Q: What does r²SCAN give for CsKH2I4 (space group No. 97) (under 0.5 GPa)?
A: The theoretical lowest direct band-gap energy E_dir is 4.283 eV.

Task: estimate the M06-HF result for wurtzite boron monophosphide (-2% biaxial strain parallel to (0001)).
Answer: theoretical lowest direct band-gap energy E_dir 7.747 eV
As measured, BP (F-43m) has a smallest direct gap of 4.25 eV (film, photo- and electroreflectance).

Q: What does GGA-PBEsol give for Pb2GeSeTe2 (space group No. 44) (lattice fixed to that of Pb2SnSeTe2)?
A: The theoretical lowest direct band-gap energy E_dir is 0.508 eV.

Task: estimate the HSE result for trilithium phosphide (space group No. 223).
Answer: theoretical lowest direct band-gap energy E_dir 1.755 eV

Task: estimate the WC result for Ca3PBr3 (space group Pm-3m).
Answer: theoretical lowest direct band-gap energy E_dir 1.579 eV

Q: What does rev-vdW-DF2 give for matlockite-type bismuth(III) oxyiodide?
A: The theoretical lowest direct band-gap energy E_dir is 1.759 eV.
Experiment gives it a smallest direct gap of 1.94 eV (298 K, optical absorption).

Q: What does r²SCAN give for BaCaBi2O4I2 (space group No. 38)?
A: The theoretical lowest direct band-gap energy E_dir is 3.679 eV.

Q: What does r²SCAN give for LaBiAl2O6 (space group No. 44) (-1.5% strain applied along the [100] axis)?
A: The theoretical lowest direct band-gap energy E_dir is 4.029 eV.